Calculated properties

Formula	Space group	Case	Method	Result	measured
Pb₂SSe	-	free-standing 2D crystal, uniaxial strain ε_xx = +2%, x ∥ shortest lattice vector	HSEsol	calculated band gap 1.53 eV	-
monoclinic PbTeO₃ (lead(II) tellurite)	P2₁/m	-	DFT (r2SCAN)	mean electron effective mass 1.91 m_e	-
monoclinic Se (elemental selenium)	C2/m	-	DFT (PBE)	volume 23.1 Å³/atom	Se (P21/c): volume 30.13 Å³/atom (diffraction)
Ge2SbGaTe5	P3m1	at 3 GPa	DFT (LDA)	density of states within about 0.2 eV of the Fermi level 0.256 states/eV per atom	-